In the lab, C13H12Cl2N2OZn (P-1) shows a = 7.996, b = 9.379, c = 11.06 Å (single crystal, 293 K, single-crystal X-ray diffraction, on the paper's own axes). We ran HSE06+D3 on C13H12Cl2N2OZn in #2 and found that its unit-cell parameter a is 8.013 Å, its length of lattice vector b is 9.217 Å, its lattice constant c is 10.88 Å, its theoretical density is 1.638 g/cm3, its mean nearest-neighbour distance is 1.236 Å and its minimum first-shell coordination distance d_min of O is 1.330 Å.

When UPtGa in P-62m is calculated with SevenNet-l3i5 (machine-learned potential), the elastic stiffness constant C44 is 33.15 GPa, the ν_VRH is 0.383, the longitudinal acoustic velocity (polycrystalline average) is 3.411 km/s, the transverse acoustic velocity v_T in polycrystalline form is 1.483 km/s and the Debye characteristic temperature from elastic data is 184.8 K.

We ran DFT-PBEsol on SrLa2SnO6 in #148 and found that its ΔH_f is -2.87 eV per atom.

When Zn5S4Te in #82 is calculated with SevenNet-0 (machine-learned potential), the ΔH_f is -0.71 eV per atom.

We ran rMS-RPBEl on Zr3ReAl3Si2 in #189 and found that its ΔH_f is -0.58 eV per atom.

As measured, Bi2Te2S (R-3m) has a band gap of 0.22 eV (polycrystal, from the Seebeck coefficient against temperature). We ran optB88-vdW on tetradymite (Bi2Te2S) in R-3m and found that its calculated direct band gap is 0.347 eV.

When BaIrGa6 in #123 is calculated with SG4, the V/N is 19.6 Å³/atom.

When HfCu4Zn in #216 (-1.5% uniaxial strain along [110], other dimensions held) is calculated with DFT-PBEsol, the calculated bandgap energy is 0.00 eV.

Experimentally, Bi2Se3 (R-3m) has a volume of 28.38 Å³/atom (diffraction). We ran HSE06+D3 on rhombohedral Bi2Se3 in R-3m and found that its V/N is 29.1 Å³/atom.

Experiment gives Np (Pnma) a shear modulus of 82 GPa (polycrystal, 298 K, From ultrasonic shear speed), a Young's modulus of 200 GPa (polycrystal, 298 K, From ultrasonic longitudinal and shear speeds), a Poisson's ratio of 0.22 (polycrystal, 298 K, From ultrasonic longitudinal and shear speeds), a longitudinal speed of sound of 3.34 km/s (polycrystal, 298 K, Ultrasonic pulse overlap) and a transverse speed of sound of 2 km/s (polycrystal, 298 K, Ultrasonic pulse overlap). We ran DFT-PBEsol on neptunium in #62 and found that its average DOS within approximately ±0.2 eV of the Fermi level is 2.078 states/eV per atom, its shear modulus (VRH average) is 126.4 GPa, its Young's modulus E in the Hill approximation is 313.1 GPa, its ν_VRH is 0.238, its longitudinal acoustic velocity (polycrystalline average) is 4.059 km/s and its transverse acoustic velocity v_T in polycrystalline form is 2.380 km/s.

When PbInAsSe in #160 is calculated with SevenNet-0 (machine-learned potential) (remark: doubtful: the cell is unstable against strain in DFT), the shear modulus (VRH average) is 7.25 GPa, the Young's modulus E in the Hill approximation is 20.15 GPa, the elastic stiffness constant C11 is 37.88 GPa, the elastic stiffness constant C12 is 20.29 GPa, the elastic stiffness constant C13 is 28.37 GPa and the elastic stiffness constant C33 is 57.84 GPa.

When MnPtFe4 in Cmmm is calculated with DFT-PBEsol (remark: without LO-TO splitting), the highest optical phonon frequency at Γ is 301 1/cm.

When Ti3Cu5 in #123 is calculated with DFT-PBEsol, the net magnetization is 0.13 Bohr magnetons per atom.

Experiment gives BaBiO3 (R-3) a volume of 16.58 Å³/atom (diffraction). We ran MACE-MPA-0 (machine-learned potential) on rhombohedral BaBiO3 in R-3 and found that its V/N is 17.2 Å³/atom.

We ran r²SCAN+D3(BJ) on Nb3Se2 in I4/mmm and found that its average DOS within approximately ±0.2 eV of the Fermi level is 0.395 states/eV per atom.

When BaMn2Si2 in I4/mmm is calculated with MACE-MPA-0 (machine-learned potential) (remark: doubtful: it relaxed to a cell whose proportions differ from the given one's by over 8%), the shear modulus (VRH average) is 22.74 GPa, the Young's modulus E in the Hill approximation is 60.36 GPa, the ν_VRH is 0.327, the longitudinal acoustic velocity (polycrystalline average) is 4.236 km/s, the transverse acoustic velocity v_T in polycrystalline form is 2.148 km/s and the Debye characteristic temperature from elastic data is 262.1 K.

We ran DFT-HSE06 on SbIr7 in Fm-3m and found that its ΔH_f is -0.01 eV per atom.

As measured, InSb (sphalerite, F-43m) has a band gap of 0.17 eV (300 K, direct). When indium antimonide in #187 is calculated with DFT-PBEsol, the calculated bandgap energy is 0.00 eV.

When TiMn2S6 in C2/m (at 4 GPa) is calculated with DFT (LDA), the calculated bandgap energy is 0.00 eV.

We ran DFT-HSE06 on MnIrZn4 in #12 (+1.5% uniaxial strain along [100]) and found that its net magnetization is 0.00 Bohr magnetons per atom.

We ran MACE-MPA-0 (machine-learned potential) on HfRu5Si4 in P4/mmm and found that its B_0 is 249 GPa.

When CaLaAuSSe2 in #63 (at 6 GPa) is calculated with DFT-HSE06, the calculated bandgap energy is 1.97 eV.

When NiCu5Pd3 in #44 is calculated with EAM (force field) (remark: without LO-TO splitting), the highest optical phonon frequency at Γ is 223 1/cm.

Experiment gives Zn2V2O7 (C2/m) a volume of 12.71 Å³/atom (diffraction). When beta-Zn2V2O7 in C2/m is calculated with DFT-PBEsol, the V/N is 12.0 Å³/atom.